DFT results

In$_{6}$NP$_{4}$As (space group #156) was studied in MACE-MPA-0 (machine-learned potential), where its volume equals 25.1 Å³ per atom.
Within hybrid DFT (HSE06), Li2ZnGeS4 (space group I-42m) is found to have a volume of 19.8 Å³ per atom. In the lab, Li2ZnGeS4 (Pc) shows a volume of 19.84 Å³/atom (296 K, diffraction).
Ag7Al (space group P-1) was studied in DFT (r2SCAN), where its volume equals 17.0 Å³ per atom.
Sr2Pt4AgAs3 (space group P-4m2) was studied in N12, where its volume equals 19.7 Å³ per atom.
SrInAlF$_{6}$ (space group #149) was studied in DFT (r2SCAN), where its volume equals 17.5 Å³ per atom.
In$_{6}$AlP$_{2}$Sb$_{5}$ (space group #160) was studied in DFT (r2SCAN), where its volume equals 31.5 Å³ per atom.
Co2Sn3Pb (space group Fmm2) was studied in HSE12, where its volume equals 18.1 Å³ per atom.
Hf$_{2}$BiAs (space group #166) was studied in r2SCAN+rVV10, where its volume equals 22.5 Å³ per atom.
TiRu2Si (space group Fm-3m) (-0.5% uniaxial strain along [110]) was studied in LAK, where its volume equals 13.6 Å³ per atom.
Within PET-MAD-S 1.6+D3(BJ) (machine-learned potential), corundum-type indium oxide (space group #167) (uniaxial strain ∥ [1$\bar{1}$00]: -4.5%) is found to have a volume of 12.5 Å³ per atom. In the lab, unstrained In2O3 (R-3c) shows a volume of 12.61 Å³/atom (diffraction).
GaB2As2Sb (space group Imm2) (-0.5% biaxial strain in the (100) plane) was studied in PET-OMat-S (machine-learned potential), where its volume equals 18.1 Å³ per atom.
TaPd$_{2}$Au (space group #139) was studied in DFT (PBEsol), where its volume equals 15.5 Å³ per atom.
Within hybrid DFT (HSE06), Mg$_{4}$LaAl$_{3}$ (space group #123) ((100) biaxial strain, ε = -3%) is found to have a volume of 23.2 Å³ per atom.
Within hybrid DFT (HSE06), GaAl$_{5}$SbAs$_{5}$ (space group #25) is found to have a volume of 23.8 Å³ per atom.
Within rVV10, C$_{16}$H$_{8}$F$_{4}$I$_{2}$N$_{2}$O$_{2}$ (space group #2) is found to have a volume of 12.5 Å³ per atom. In the lab, it shows a volume of 12.67 Å³/atom (90 K, diffraction).
GaBP$_{2}$ (space group #160) was studied in vdW-DF-C09, where its volume equals 16.0 Å³ per atom.
Within hybrid DFT (HSE06), ScHfNi$_{4}$Al$_{2}$ (space group #187) is found to have a volume of 14.3 Å³ per atom.
stannite-type Cu$_{2}$HgSnSe$_{4}$ ((001) biaxial strain, ε = +1%) was studied in DFT (r2SCAN), where its volume equals 24.9 Å³ per atom. Measurements on unstrained Cu2HgSnSe4 (I-42m) find a volume of 24.25 Å³/atom (diffraction).
Within PET-OMat-S (machine-learned potential), PtTlSe (space group C2/m) is found to have a volume of 27.3 Å³ per atom.
Mg$_{3}$AlN$_{3}$ (space group #194) was studied in PET-OMat-S (machine-learned potential), where its volume equals 14.1 Å³ per atom.
C$_{6}$HF$_{5}$O (space group #9) (uniaxial strain ∥ [100]: -1%) was studied in rVV10, where its volume equals 11.0 Å³ per atom. Experiment gives unstrained C6HF5O (Cc) a volume of 12.02 Å³/atom (292 K, diffraction).
antifluorite dimagnesium carbide was studied in SCAN+rVV10, where its volume equals 13.1 Å³ per atom.
Within DFT (PBEsol), D024 TiPt$_{3}$ ((0001) biaxial strain, ε = +1%) is found to have a volume of 15.0 Å³ per atom. Experimentally, unstrained TiPt3 (P-3m1) has a volume of 14.61 Å³/atom (diffraction).
Within hybrid DFT (HSE06), lead sulfide (space group #38) ((001) biaxial strain, ε = +0.5%) is found to have a volume of 33.1 Å³ per atom. In experiments on unstrained PbS (Fm-3m), the volume is 25.86 Å³/atom (120 K, diffraction).
Within hybrid DFT (HSE06), manganese aluminum boride MAB phase ((001) biaxial strain, ε = -1.2%) is found to have a volume of 8.6 Å³ per atom. When unstrained Mn2AlB2 (Cmmm) is measured, the volume is 9.35 Å³/atom (diffraction).
A15 Ti$_{3}$Ir (space group #223) (uniaxial strain ∥ [110]: +0.75%) was studied in r2SCAN-L, where its volume equals 15.7 Å³ per atom. In the lab, unstrained Ti3Ir (Pm-3n) shows a volume of 15.71 Å³/atom (diffraction).
Within DFT (PBEsol), ordered Si$_{0.2}$Ge$_{0.8}$ (space group #166) (at p = 3 GPa) is found to have a volume of 21.4 Å³ per atom.
HfVSe$_{2}$Te$_{2}$ (space group #156) was studied in r2SCAN+D3(BJ), where its volume equals 25.5 Å³ per atom.
Within MACE-MPA-0 (machine-learned potential), Ag4Sn (space group C2/m) (+3.6% biaxial strain in the (100) plane) is found to have a volume of 19.4 Å³ per atom.
Within rMS-RPBEl, face-centered cubic iridium ((110) biaxial strain, ε = -3%) is found to have a volume of 13.4 Å³ per atom. In the lab, unstrained Ir (Fm-3m) shows a volume of 14.15 Å³/atom (diffraction).
LuHfNi2Ga4 (space group Amm2) was studied in DFT (r2SCAN), where its volume equals 15.5 Å³ per atom.
Within MACE-MPA-0 (machine-learned potential), ScTlS$_{2}$O$_{8}$ (space group #164) is found to have a volume of 16.8 Å³ per atom.